First-principles data

AgCu2GaS4 (#31), (010)-oriented surface, slab thickness = 12.7 Å
functional: SevenNet-0 (machine-learned potential)
surface formation energy: 0.39 J/m^2

NbW4MoC6 (#187), neutral Mo on the W site (site 1 of 2), 48-atom cell, chemical potentials of the pure elements
functional: PET-MAD-S 1.6 (machine-learned potential)
ΔEf: 0.11 eV

CeSn (#194)
functional: BEEF-vdW
DOS within ~0.2 eV of EF: 6.410 states/eV per atom
average electron speed at the Fermi level: 0.304 10⁵ m/s

FeBi2 (#140), Sn substitutional on Bi, substitution level 1/16
functional: r2SCAN
remark: doubtful: it includes the strain energy of another functional's geometry
substitutional energy: -0.31 eV

Ti5Co3 (#193), neutral Ti self-interstitial, 32 atoms per supercell
functional: r2SCAN
maximum change in position of a host atom: 1.076 Å

MgNiZn11 (#2)
functional: AM05
DOS within ~0.4 eV of EF: 0.308 states/eV per atom

Sc4C2SbTe (#187), (11-20)-oriented surface, slab thickness = 8.6 Å
functional: r2SCAN+SOC
work function Φ: 3.88 eV

SrZn2Al6 (#123), neutral Sr vacancy, 36-atom cell, chemical potentials of the pure elements
functional: PBEsol
ΔEf: 2.63 eV

EuPtGe3 (I4mm)
functional: PBEsol+SOC
net spin moment: 1.34 Bohr magnetons per atom
experiment: saturation moment per atom = 1.3 μB (BaNiSn3-type tetragonal, single crystal, in a saturating field, 1.85 K, magnetisation)

grattarolaite (Fe3PO7) (R3m), neutral P-on-Fe antisite, 33-atom cell
functional: r2SCAN
remark: not the ground state
average outward displacement of the defect's nearest neighbors: -0.316 Å
maximum change in position of a host atom: 0.793 Å

Cu2SiSe3 (#36), (100)-oriented surface, slab thickness = 5.7 Å
functional: r2SCAN+D4
remark: doubtful: it includes the strain energy of another functional's geometry
surface formation energy: 0.36 J/m^2

Ba3FeSn2O9 (P-3m1), neutral Ba vacancy (site 1 of 2), 30-atom cell
functional: HSE06
DOS within ~0.4 eV of EF: 0.127 states/eV per atom
electron spin polarization in an energy window around EF: -3.46 %
total magnetization of the cell: 6.377 Bohr magnetons
maximum atom-resolved spin moment: 3.175 Bohr magnetons

Cs2CdPb (#63)
functional: HSE06
theoretical E_gap: 0.56 eV

Sc4C2SSe (#187), Si substitutional on C, substitution level 1/8
functional: r2SCAN
substitutional energy: 1.85 eV

Hf3Fe8Ga (Cm), neutral Fe vacancy (site 3 of 4), 36-atom cell
functional: PBEsol
DOS within ~0.4 eV of EF: 0.900 states/eV per atom
electron spin polarization in an energy window around EF: -6.25 %
total magnetization of the cell: 32.09 Bohr magnetons
maximum atom-resolved spin moment: 1.733 Bohr magnetons

hexagonal FeGe (#191)
functional: HSE06
DOS within ~0.2 eV of EF: 0.320 states/eV per atom
electron spin polarization in an energy window around EF: 7.08 %
maximum atom-resolved spin moment: 2.623 Bohr magnetons
experiment: ordered moment = 1.7 μB (hexagonal, for Fe, neutron diffraction)

Tl2SeBr6 (I4/m), neutral Se-on-Br antisite (site 1 of 2), 36-atom cell
functional: vdW-DF2
total magnetization of the cell: 1.002 Bohr magnetons
maximum atom-resolved spin moment: 0.393 Bohr magnetons

Fr2GeAs2 (#15), neutral As vacancy, 30 atoms per supercell
functional: r2SCAN
remark: doubtful
theoretical max. energy gap near EF: 0.479 eV

InAl5N6 (P3m1), neutral In vacancy, 48-atom cell, from the pure elements
functional: PET-OMat-S (machine-learned potential)
ΔEf: 4.39 eV

PdZn3 (#221), (111)-oriented surface, slab thickness = 8.8 Å
functional: HSE06
theoretical E_gap: 0.00 eV

CoNi2Sb (P4/mmm), neutral Co vacancy, 32-atom cell, from the pure elements
functional: PBEsol
ΔEf: 0.45 eV

stannite Cu2HgGeTe4, (100)-oriented surface, slab thickness = 6.1 Å
functional: PBEsol
theoretical lowest direct band-gap energy E_dir: 0.485 eV

Ca3HfTi2Ir3Ga3 (#44)
functional: vdW-DF
remark: doubtful: it includes the strain energy of another functional's geometry
E_form: -0.44 eV per atom

Li5NBr2 (#71), (010)-oriented surface, slab thickness = 12.0 Å
functional: MACE-MPA-0 (machine-learned potential)
surface formation energy: 0.29 J/m^2